Computed values

Calculations on monoclinic strontium monoaluminate with r²SCAN yield a cell volume per atom of 14 Å^3/atom. In the lab, it shows a volume of 13.71 Å³/atom (diffraction). With SCAN, we obtain for BaCu₂GeS₄ (#152) a heat of formation of -1.0 eV/atom. With PBE0, we obtain for PbO-type ferrous telluride (remark: in its own antiferromagnetic order) a net magnetic moment μ of 0.0 μ_B/atom. With MS2, we obtain for Tl2CdSnSe4 (I-42m) a heat of formation of -0.4 eV/atom.